- rhombohedral ScCuO<sub>2</sub>, +3% biaxial strain in the (0001) plane: PBEsol+U elastic strain energy 15.04 meV/atom, mean in-plane stress (negative in compression) 6.376 GPa
- NaZnAsO<sub>4</sub> (I-4): r2SCAN meta-GGA (remark: doubtful) directional harmonic mean hole mass ⟨1/m<sub>h</sub>*⟩⁻¹ 2.930 m0
- Sc2GeS (P3m1): DFT (PBEsol) atomic volume 18.6 A^3/atom
- PbMgS2 (I-42d): DFT (PBEsol) calculated energy band gap 1.07 eV
- LiLa<sub>2</sub>AuO<sub>2</sub>Te<sub>2</sub> (P-4m2), on the lattice of LiLa2AuO2Se2: GW (G₀W₀@HSE06) calculated smallest valence-to-conduction band gap at the same k-point 2.464 eV
- β-quartz SiO<sub>2</sub>, +1.6% uniaxial strain along [0001]: optB88-vdW elastic strain energy 1.073 meV/atom, applied uniaxial stress (σ > 0 for tension) 1.581 GPa
- Ba<sub>2</sub>AlSbO<sub>6</sub> (Fm-3m): PBE0@PBE calculated smallest valence-to-conduction band gap at the same k-point 4.009 eV
- V8CrMo (C2/m): vdW-DF-cx density of states N(E) averaged over approximately E<sub>F</sub> ± 0.2 eV 1.395 states/eV per atom
- USn<sub>3</sub> (P4/mmm): MGGAC calculated energy band gap 0.00 eV; vs observed: USn3 (Pm-3m): band gap = 0 eV (a metal, no gap)
- Rb2MnF6 (P63mc), spins alternating (0001) planes: r²SCANh total magnetic moment per atom 0.00 Bohr magnetons per atom
- fcc Ar (Fm-3m): HSE03 effective mass of electrons 0.61 m0; vs observed: electron mass = 0.5 m_e (solid, from Wannier series of Xe impurity, impurity exciton spectra)
- Cs<sub>2</sub>NaMnH<sub>6</sub> (P-3m1), -1.5% biaxial strain in the (0001) plane: DFT (PBEsol) unit cell dimension a 6.082 angstrom, lattice parameter c 5.596 angstrom, calculated density 3.240 g/cm³, mean NN distance 2.000 angstrom, minimum distance from Cs to its nearest neighbors 3.024 angstrom, longest Cs–neighbour distance in the first coordination sphere 3.074 angstrom